Simulation summary

With PBE+D3(BJ), we obtain for monoclinic TiSnSe<sub>4</sub> (P2/m, no. 10) an enthalpy of formation of -0.68 eV/atom. With PET-MAD-S 1.6 (machine-learned potential), we obtain for the point defect S<sub>P</sub> (site 4 of 4) in trigonal Ga<sub>3</sub>P<sub>2</sub>Sb (P3m1, no. 156) (site fraction 1/12) a substitution energy E<sub>sub</sub> of 0.09 eV. With PBEsol, we obtain for the point defect Al<sub>Zn</sub> (next to 5 Pt and 1 Zn) in monoclinic Pt<sub>3</sub>Zn<sub>3</sub>Ge<sub>2</sub> (Pm, no. 6) (site fraction 1/12) a unit cell dimension a of 5.467 Å, a unit-cell parameter b of 3.915 Å, a lattice parameter c of 5.856 Å, a mean dopant–neighbour distance over the 6 closest atoms of 2.576 Å and a volumetric strain based on volume per atom of 0.271 %. In experiments on the (0001) surface of Zn (P63/mmc), the surface energy is 0.575 J/m² (hcp, single crystal, (0001) face, cleavage). With PBE, we obtain for the (0001) surface of hcp Zn (7.4 Å slab) a surface energy per unit area of 0.35 J/m². With PBEsol, we obtain for the (10-10) surface of trigonal In<sub>2</sub>AlP<sub>3</sub> (P-3m1, no. 164) (6.5 Å slab) a surface energy per unit area of 0.64 J/m². With rVV10, we obtain for an atomically thin sheet of CdCl2-type CoCl<sub>2</sub> (R-3m, no. 166) (2 ML) a mean distance to the closest neighbouring atom of 2.455 Å, a geometric thickness (center to center of the outermost atoms) of 8.402 Å and an avg. interlayer spacing of 5.714 Å. Calculations on the (001) surface of orthorhombic Co<sub>2</sub>Pd (Immm, no. 71) (11.9 Å slab) with PBEsol yield an electronic DOS in a window of about ±0.2 eV centered on the Fermi energy of 1.147 states/eV per atom, an electron spin polarization in an energy window around E<sub>F</sub> of -73.98 % and a max. atomic spin moment m<sub>s</sub> of 1.989 Bohr magnetons. Calculations on the (110) surface of tetragonal PtCu (P4mm, no. 99) (5.8 Å slab) with PET-OMat-S (machine-learned potential) yield a surface energy per unit area of 1.83 J/m². With PBE, we obtain for an atomically thin sheet of BC<sub>8</sub> (dopant pair: middle) a unit cell dimension a of 7.545 Å, a geometric thickness (center to center of the outermost atoms) of 0.000 Å and a minimum distance between the two boron atoms of 2.508 Å. In the lab, Fe (bcc, Im-3m) shows a saturation moment per atom of 2.2 μB (0 K). With PBE, we obtain for cubic Fe (Fm-3m, no. 225) (remark: doubtful) a magnetic moment of 0.01 Bohr magnetons per atom. Calculations on Cu2InAlO4 (C2/m) with PBEsol yield a B<sub>0</sub> of 161 GPa. Calculations on the (001) surface of MnAu2 (I4/mmm) (8.7 Å film) with PBE yield an electronic DOS in a window of about ±0.2 eV centered on the Fermi energy of 0.572 states/eV per atom, an electron spin polarization in an energy window around E<sub>F</sub> of -36.44 % and a max. atomic spin moment m<sub>s</sub> of 4.052 Bohr magnetons. With LDA, we obtain for NbWO4 (Cmmm) (remark: doubtful: it includes the strain energy of another functional's geometry) an enthalpy of formation of -2.65 eV/atom. In the lab, Ni0.5Pt0.5 (alloy, Fm-3m) shows a saturation moment per atom of 0.22 μB (average moment per atom). With PBE, we obtain for CuAu-type NiPt a magnetic moment of 0.51 Bohr magnetons per atom. Experiment gives Al (Fm-3m) a work function of 4.26 eV. With PW91, we obtain for the (10-10) surface of hexagonal close-packed Al (9.8 Å slab) a work function φ of 4.34 eV. With PBEsol, we obtain for the point defect Cu<sub>Co</sub> in hexagonal CoAl<sub>7</sub> (P-6m2, no. 187) (site fraction 1/4) an electronic DOS in a window of about ±0.4 eV centered on the Fermi energy of 0.449 states/eV per atom, a net spin magnetic moment per cell of 0.003 Bohr magnetons and a max. atomic spin moment m<sub>s</sub> of 0.001 Bohr magnetons.